Simulation summary

In2AlAsBi2 (P3m1), at 2 GPa by GGA-PBEsol -> lattice parameter a 4.449 Å, c 10.90 Å, mass density 6.657 g/cc, mean nearest-neighbour (NN) spacing 2.647 Å
Li2TaAsO6 (R3), -1.2% biaxial strain in the (0001) plane by GGA-PBE -> lattice parameter a 4.997 Å, c 13.41 Å, mass density 6.285 g/cc, mean nearest-neighbour (NN) spacing 1.886 Å, minimum first-shell coordination distance d_min of Ta 1.945 Å, longest Ta–X distance (X = first-shell neighbor) 2.037 Å
Sb2S3, sheet by GGA-PBEsol -> lattice parameter a 3.800 Å, b lattice parameter 10.71 Å, mean nearest-neighbour (NN) spacing 2.505 Å, thickness d from the bottommost to the topmost atom 4.975 Å, minimum first-shell coordination distance d_min of Sb 2.431 Å, longest Sb–X distance (X = first-shell neighbor) 2.890 Å
Zn2SSe (P3m1, no. 156), +1% biaxial strain in the (0001) plane by GGA-PBEsol -> lattice parameter a 3.924 Å, c 18.97 Å, mass density 4.761 g/cc, mean nearest-neighbour (NN) spacing 2.365 Å, minimum first-shell coordination distance d_min of Zn 2.320 Å, longest Zn–X distance (X = first-shell neighbor) 2.452 Å
pyrargyrite Ag3SbS3 (R3c, no. 161), +1.2% biaxial strain in the (0001) plane by DFT-LDA -> lattice parameter a 10.57 Å, c 8.897 Å, mass density 6.273 g/cc, mean nearest-neighbour (NN) spacing 2.406 Å, minimum first-shell coordination distance d_min of Ag 2.389 Å, longest Ag–X distance (X = first-shell neighbor) 2.632 Å [experimental value: unstrained Ag3SbS3 (R3c): a = 11.052, c = 8.718 Å (299 K, powder XRD), density 5.85 g/cm³]
MnFeCo3Ni3 (P4mm, no. 99), +1.5% biaxial strain in the (001) plane by GGA-PBEsol -> lattice parameter a 3.536 Å, c 6.845 Å, mass density 8.999 g/cc, mean nearest-neighbour (NN) spacing 2.444 Å, minimum first-shell coordination distance d_min of Co 2.421 Å, longest Co–X distance (X = first-shell neighbor) 2.500 Å
Ba2ScTaO6 (Pmm2, no. 25), -3% biaxial strain in the (010) plane by GGA-PBEsol -> lattice parameter a 3.961 Å, b lattice parameter 8.439 Å, c 3.968 Å, mass density 7.469 g/cc, mean nearest-neighbour (NN) spacing 2.135 Å, minimum first-shell coordination distance d_min of O 1.972 Å
CsZnNiF6 (Imma, no. 74) by PBE+U -> lattice parameter a 7.339 Å, b lattice parameter 7.472 Å, c 10.43 Å
PtSnV2Se8 (P3m1, no. 156), +2% biaxial strain in the (0001) plane by rev-vdW-DF2 -> lattice parameter a 3.720 Å, c 22.48 Å, mass density 6.454 g/cc, mean nearest-neighbour (NN) spacing 2.588 Å, minimum first-shell coordination distance d_min of Se 2.522 Å, longest Se–X distance (X = first-shell neighbor) 2.713 Å
Hf2Te3S3, sheet by GGA-PBEsol -> lattice parameter a 3.676 Å, b lattice parameter 5.904 Å, mean nearest-neighbour (NN) spacing 2.537 Å, thickness d from the bottommost to the topmost atom 6.437 Å, minimum first-shell coordination distance d_min of S 2.095 Å, longest S–X distance (X = first-shell neighbor) 2.565 Å
NbMnPb2Si2 (C2/m, no. 12) by GGA-PBEsol -> lattice parameter a 8.963 Å, b lattice parameter 3.563 Å, c 7.485 Å, mass density 9.023 g/cc, mean nearest-neighbour (NN) spacing 2.698 Å, ∠(a, c) of the conventional cell 107.8 degrees
MoVS4 (P-3m1) by PBE+D3(BJ) -> lattice parameter a 3.147 Å, c 23.65 Å, mass density 4.507 g/cc, mean nearest-neighbour (NN) spacing 2.372 Å